Simulation summary

compound	space group	case	method	remark	result	expt.
CaY₃O₂N₂(0001) slab	No. 156	-	r²SCAN	-	surface energy 0.54 J/m²	-
Ta₂OsAl₃	No. 194	-	PBEsol	-	magnetic moment 0.00 μB per atom	-
NaMgP₇	No. 198	-	r²SCAN+rVV10	-	density 2.26 g/cm³; energy above competing phases 48 meV/atom; cohesive energy 3.42 eV/atom	-
MgTiAs2O8	Cmm2	-	r²SCAN	-	shear modulus 123 GPa; Young's modulus 310 GPa	-
Ga₂Al₄Sb₃As₃	No. 5	-	HSE06	-	calculated least direct gap 1.61 eV	-
Pt₅Si₃(10-2) slab	No. 12	-	r²SCAN	-	surface energy 1.29 J/m²	-
rutile GeO2	P42/mnm	-	HSE06	-	calculated band gap 3.82 eV	band gap 4.68 eV (rutile, 10 K, optical absorption)
Sc₄O₃	No. 65	-	PBEsol	-	density 4.34 g/cm³; energy above competing phases 3 meV/atom; states at Fermi level 0.52 per eV per atom	-
ordered Mg₀.₂₅Zn₀.₇₅O	No. 186	-	r²SCAN	-	calculated band gap 1.94 eV	Mg0.25Zn0.75O (alloy, P63mc): band gap 3.83 eV (film, optical absorption)
Zr₄TeO₁₁	No. 2	-	HSE06	-	calculated band gap 4.11 eV	-
Ba₁₆CuZn₃Ga₄N₁₆	No. 2	-	optB86b-vdW	-	density 5.56 g/cm³; energy above competing phases 35 meV/atom; states at Fermi level 0.25 per eV per atom	-
Nb₂Se₉	No. 2	-	r²SCAN+rVV10	-	bulk modulus 21 GPa	-
Sc₂Ti₂WIn(110) slab	No. 123	-	PBEsol	-	work function 4.08 eV	-
ordered Hf₀.₅Zr₀.₅Os	No. 225	-	r²SCAN	-	volume 17.3 Å³ per atom	-
HfTi₂Nb₃(001) slab	No. 12	-	PBEsol	-	work function 3.39 eV	-
ScAlO₃	No. 160	-	r²SCAN	-	calculated least direct gap 4.96 eV	-
MoGe2	P6222	-	r²SCAN	-	density 8.88 g/cm³; energy above competing phases 93 meV/atom; cohesive energy 4.51 eV/atom; states at Fermi level 0.07 per eV per atom	MoGe2 (β, MoSi2 type, I4/mmm): density 8.91 g/cm³ (calculated from X-ray cell)
NaAsSe₂	No. 9	-	r²SCAN+rVV10	-	formation energy -0.64 eV per atom	-
SrBiFeTiO₆(110) slab	No. 7	-	r²SCAN	-	surface energy 0.89 J/m²	-
WMo₂O₆	No. 162	temperature: 300	Boltzmann equation in r²SCAN+U	without scattering by spins	mean lattice thermal conductivity in r2SCAN+U at 300 K 34.6 W/(m K); lattice thermal conductivity in its worst direction at 300 K by the Boltzmann equation in r2SCAN+U 31.04 W/(m K); ratio of the best direction's lattice thermal conductivity to the worst's at 300 K by the Boltzmann equation in r2SCAN+U 1.34	-
CaTa2O6	P-31m	-	HSE06	-	formation energy -3.09 eV per atom	-
MgHfNi₄	No. 216	-	r²SCAN	-	bulk modulus 172 GPa	-
Cd2NiO4	P4122	(111) surface, no spin	r²SCAN+U	may be polar	surface energy 1.25 J/m²	-
V2Au3N	P-3m1	-	r²SCAN	-	density 13.95 g/cm³; energy above competing phases 34 meV/atom; cohesive energy 4.58 eV/atom; states at Fermi level 0.43 per eV per atom	-